Computed values

Calculations on a P_i^0 center in ordered In0.4Al0.6P0.4As0.6 (C2) (30 atoms per supercell, pure elements as reference) with DFT-r2SCAN yield a defect formation energy of 2.94 eV.
With DFT-PBEsol, we obtain for a Na_In^0 center in clinopyroxene NaInGe2O6 (40 atoms per supercell, pure elements as reference) a defect formation energy of 4.58 eV.
With DFT-r2SCAN, we obtain for the (10-10) facet of La3In2Ga (P-3m1) (4.7 Å slab) a specific surface energy of 0.89 J/m2.
With r2SCAN+rVV10, we obtain for a Ca_Rb center in RbBaBr3 (Pmmn) (on 1 of 6 sublattice sites) (remark: doubtful: it includes the strain energy of another functional's geometry) a substitutional energy of 0.96 eV.
Calculations on a 2D sheet of ordered SnS1.5Se0.5 with HISS yield an ionization potential of 7.44 eV.
With DFT-r2SCAN, we obtain for a Bi_Te center in CdHg2SeTe2 (I-4m2) (on 1 of 10 sublattice sites) a unit-cell edge length a of 4.569 Å, a c-axis lattice parameter of 19.25 Å, a mean distance between the dopant and its 4 nearest neighbours of 2.834 Å and a relative change in volume per atom of 0.281 %.
Calculations on a neutral Rh-on-Ta antisite in TaRu2Rh (P4/mmm) (32-atom cell) with DFT-PBEsol yield a density of states within about 0.4 eV of the Fermi energy of 0.942 states/eV per atom.
Calculations on a 2D sheet of Li2IrCl6 (R-3) (1L nanosheet) with vdW-DF yield a density of states within about 0.2 eV of the Fermi energy of 0.781 states/eV per atom.
Calculations on the (110) facet of FrInO2 (I-42d) (11.2 Å slab) with DFT-r2SCAN yield a specific surface energy of 0.76 J/m2.
With r2SCAN+D3(BJ)-ATM, we obtain for the (110) surface of B2 ScZn (Pm-3m) (4.7 Å film) a calculated VBM–CBM gap of 0.00 eV.
Calculations on SrCd2SbBi (Cm) with AM05 yield a density of states within about 0.4 eV of the Fermi energy of 0.070 states/eV per atom.
Calculations on an O_C center in tetragonal YC2 (on 1 of 16 sublattice sites) with DFT-HSE06 yield a substitutional energy of -2.16 eV.
With DFT-HSE06, we obtain for a slab cut parallel to the (100) plane of MgLa2P2 (approximately 12 Å thick, indexed in the ordered unit cell, with Sc on the outermost La sites) a work function of 3.30 eV.
Calculations on the (010) facet of MnFe2Ga (Immm) (4.0 Å slab) with DFT-HSE06 yield a magnetization M of 2.45 μB per atom.
With PBEsol+DMFT, we obtain for a Hf_Ta center (site 1 of 2) in TiTaC (R3m) (on 1 of 8 sublattice sites) a largest local d moment surviving at long times in the paramagnet of 0.114 Bohr magnetons and a max. instantaneous d moment of 1.562 Bohr magnetons.
Calculations on Mn2AlB2 MAB phase (Cmmm) with DFT-r2SCAN yield a density of states within about 0.4 eV of the Fermi energy of 0.402 states/eV per atom, a spin polarization P close to the Fermi level of 36.74 % and a maximum local spin moment of 0.512 Bohr magnetons. Measurements on it find an ordered moment of 0.71 μB (for Mn, 1.6 K, neutron powder diffraction).
With HSE03, we obtain for a Ga_Sn center in SnZnCrSe4 (Imma) (on 1 of 4 sublattice sites) a M_tot per cell of 11.79 Bohr magnetons and a maximum local spin moment of 3.279 Bohr magnetons.
Calculations on the (001) facet of TlFeBr3 (Pnma) (7.5 Å slab) with DFT-PBEsol yield a work function of 4.60 eV.
With HISS, we obtain for the (100) facet of VRh (Cmmm) (11.5 Å slab) a calculated VBM–CBM gap of 0.00 eV.
With DFT-HSE06, we obtain for the (11-20) facet of ordered Cd0.2Zn0.8Se0.4Te0.6 (R3m) (8.4 Å slab) a calculated minimum vertical band gap of 2.505 eV.
Calculations on the (100) facet of CoGa3 (P42/mnm) (15.5 Å slab) with MS2 yield a work function of 4.55 eV.
Calculations on a Sc_Ir^0 center in ScIrNiIn (F-43m) (32 atoms per supercell) with DFT-r2SCAN yield a density of states within about 0.4 eV of the Fermi energy of 0.598 states/eV per atom.
With N12, we obtain for NiSO4 (Cmcm) (remark: not the ground state) a maximum local spin moment of 1.594 Bohr magnetons. In experiments on it, the ordered moment is 2.1 μB (CrVO4 type, for Ni, neutron diffraction).
With MACE-MPA-0 (machine-learned potential), we obtain for a V_O^0 center (5-fold site) in Ca5Bi3O12 (P-62m) (40 atoms per supercell, pure elements as reference) a defect formation energy of 2.21 eV.